TiSeTe (space group R3m, no. 160); LDA; calculated electronic band gap: 0.00 eV
LiPd₇ (space group Fm-3m, no. 225), substitutional Ga impurity at the Li site (GaLi), 1 in 4; GGA-PBEsol (remark: doubtful); average DOS within approximately ±0.4 eV of the Fermi level: 1.115 states/eV per atom
Tl₂FeGeTe₄ (space group I-42m, no. 121); SevenNet-l3i5 (machine-learned potential); compression modulus: 20 GPa
GeSi₅C₅Sn (space group P3m1, no. 156), substitutional Bi impurity at the Si site (BiSi) (site 1 of 5), 1 in 20; vdW-DF-C09; average DOS within approximately ±0.4 eV of the Fermi level: 0.144 states/eV per atom
spinel Sn3N4 (space group Fd-3m), neutral N vacancy, 28-atom cell; HSE06 (remark: doubtful); total spin moment m_s of the cell: 0.000 μB; maximum spin magnetic moment on a single atom: 0.000 μB
Ag₂ReTcO₈ (space group I-4, no. 82); MACE-MPA-0 (machine-learned potential); arithmetic mean of the Voigt and Reuss shear moduli: 7.65 GPa; isotropic Young's modulus in the Voigt–Reuss–Hill (VRH) scheme: 21.06 GPa; Γ-point frequency of the computational cell's topmost phonon branch: 920.5 1/cm; ΔH_mix relative to AgTcO₄ (I41/a) and AgReO₄ (I41/a): 2.025 meV/atom; VRH Poisson's ratio: 0.377; longitudinal wave velocity of the polycrystalline aggregate: 2.607 km s⁻¹
LaNiSi (space group I41md), (110) surface, 4.4 Å film; PW91; calculated electronic band gap: 0.00 eV [experiment: bulk LaNiSi (I41md): band gap = 0 eV (a metal, no gap)]
LaIrNiAs₂ (space group P4/nmm, no. 129); MACE-MPA-0 (machine-learned potential); volume: 18.4 Å³/atom
CuAl₅ (space group Cmmm, no. 65); LDA; average DOS within approximately ±0.2 eV of the Fermi level: 0.366 states/eV per atom
GeBiInTe₄ (space group R3m, no. 160); rev-vdW-DF2; volume: 31.4 Å³/atom
Y₃Au₂ (space group P4/mbm, no. 127), neutral H interstitial (Hᵢ), 30-atom cell, Au-rich; PW91 (remark: doubtful: it includes the strain energy of another functional's geometry); E_f: -0.94 eV
L12 Au₃Ag, (111) surface plane, 7.0 Å film; GGA-PBEsol; surface formation energy: 1.05 J/m2